Calculated properties

Cu2InGaO4 [P-3m1], CB electrons / HSE06+SOC / thermoelectric power (TEP) at room temperature with doping of 1e+18 per cubic centimetre -392 uV/K / thermoelectric power (TEP) at room temperature with doping of 1e+19 per cubic centimetre -202 uV/K / thermoelectric power (TEP) at room temperature with doping of 1e+20 per cubic centimetre -62 uV/K
CaCu3O4 [Cmmm] / r²SCAN / centroid of the Ca-projected phonon DOS 195 cm-1 / centroid of the Cu-projected phonon DOS 218 cm-1 / centroid of the O-projected phonon DOS 391 cm-1
CuZnRhO4 [Imma], at 600 K / r²SCAN / lattice thermal conductivity along the a axis within a single 100 nm grain 5.2 W m-1 K-1 / lattice thermal conductivity along the b axis within a single 100 nm grain 7.2 W m-1 K-1 / c-axis lattice thermal conductivity of a single 100 nm grain 5.4 W m-1 K-1
BaAg2GeSe2S2 [C2] / r2SCAN+rVV10 and r2SCAN (remark: signs depend on the cell's orientation) / e14 component of the piezoelectric stress tensor 0.00 C/m² / e16 component of the piezoelectric stress tensor 0.10 C/m² / e21 component of the piezoelectric stress tensor 0.06 C/m² / e22 component of the piezoelectric stress tensor 0.08 C/m² / e23 component of the piezoelectric stress tensor 0.09 C/m² / e25 component of the piezoelectric stress tensor -0.15 C/m²
β-InSe [P63/mmc] / r²SCAN / fixed-lattice el-ph contribution to dE_g/dT at room temperature -0.35 meV/K / zero-point vibrational correction to the bandgap without lattice expansion -46 meV / phonon-induced band gap shift at room temperature (fixed lattice, including zero-point motion) -128 meV
6R-calcium disilicide / r²SCAN / dω_max/dP 8.4 cm-1/GPa / Grüneisen parameter γi of the highest-wavenumber mode 1.20 / lowest mode Grüneisen parameter γi, excluding modes below 50 cm-1 0.05 / bulk modulus B 65 GPa
Cs2LiNd(BO3)2 [Pbcm] / r²SCAN / mean onsite force constant of the cesium atoms 52 N/m / mean onsite force constant of the lithium atoms 85 N/m / mean onsite force constant of the neodymium atoms 212 N/m / mean onsite force constant of the boron atoms 624 N/m / mean onsite force constant of the oxygen atoms 289 N/m
ScSe2 [C2/m], at 300 K / r²SCAN / median free path of the heat carriers 30 nm / v_median of heat-carrying phonons 2.2 km s⁻¹ / κ-weighted median phonon relaxation time 14 ps
europium calcium oxyborate [Cm] / r2SCAN and HSE06 / frequency of the strongest IR mode 1250 cm-1 / intensity of the strongest infrared line 3138 km/mol / total infrared intensity 13652 km/mol / highest infrared-active longitudinal optical mode frequency 1359 cm-1
NaLi2BP2O8 [P-1], CB electrons / r2SCAN+SOC / thermoelectric power (TEP) at 600 K with doping of 1e+18 per cubic centimetre -512 uV/K / thermoelectric power (TEP) at 600 K with doping of 1e+19 per cubic centimetre -316 uV/K / thermoelectric power (TEP) at 600 K with doping of 1e+20 per cubic centimetre -138 uV/K
CoNi3Si8 [Pm-3m] / r²SCAN / zero-point lattice expansion ΔV/V 0.70 % of volume / equilibrium volume at room temperature 12.92 Å3/atom / theoretical density at a temperature of 300 K 4.93 g cm⁻³ / static-lattice bulk modulus 176 GPa / 0 K bulk modulus 170 GPa / 300 K bulk modulus 167 GPa
BaAu2S2 [I41/amd], CB electrons / r2SCAN+SOC / thermoelectric power (TEP) at room temperature with doping of 1e+18 per cubic centimetre -472 uV/K / thermoelectric power (TEP) at room temperature with doping of 1e+19 per cubic centimetre -276 uV/K / thermoelectric power (TEP) at room temperature with doping of 1e+20 per cubic centimetre -105 uV/K / thermoelectric power (TEP) at room temperature with doping of 1e+21 per cubic centimetre -29 uV/K
TiGeTe6 [C2/m] / r2SCAN+SOC (remark: The undoped crystal's own electrons and holes change the coefficient by 10 μV/K or more up to 10¹⁹ per cm³ at 600 K and up to 10²⁰ at 900 K, and the second set's often at heavier doping and lower temperature too. Those values, of which some even have their sign reversed, hang on the gap, and on giving electrons and holes the same relaxation time. r2SCAN usually makes a gap too narrow. HSE06 gives these bands a gap of 0.48 eV) / smallest eigenvalue of the σ/τ tensor at zero doping and 300 K 0.0011 ×10¹⁸ per Ω m s / smallest eigenvalue of the σ/τ tensor at zero doping and 600 K 0.080 ×10¹⁸ per Ω m s / smallest eigenvalue of the σ/τ tensor at zero doping and 900 K 0.41 ×10¹⁸ per Ω m s
kaliochalcite (KCu2H3S2O10) / r²SCAN (remark: has imaginary modes; without LO-TO splitting) / highest phonon wavenumber at q = 0 (without LO–TO splitting) 3537 cm-1
ZnP2 [Pna21] / r²SCAN / V/N 19.7 Å3/atom [experiment: ZnP2 (P43212): volume = 19.82 Å³/atom (diffraction)]
CuGaTeSe [I212121], positive charge carriers (holes) / r2SCAN+SOC (remark: The undoped crystal's own electrons and holes change the coefficient by 10 μV/K or more up to 10¹⁸ per cm³ at 600 K and up to 10¹⁹ at 900 K, and the second set's often at heavier doping and lower temperature too. Those values, of which some even have their sign reversed, hang on the gap, and on giving electrons and holes the same relaxation time. r2SCAN usually makes a gap too narrow. HSE06 gives these bands a gap of 1.09 eV) / maximum power factor per unit relaxation time (PF/τ) at room temperature 7.6 ×10¹⁰ W/(m K² s) / maximum power factor per unit relaxation time (PF/τ) at 600 K 29 ×10¹⁰ W/(m K² s) / maximum power factor per unit relaxation time (PF/τ) at 900 K 53 ×10¹⁰ W/(m K² s)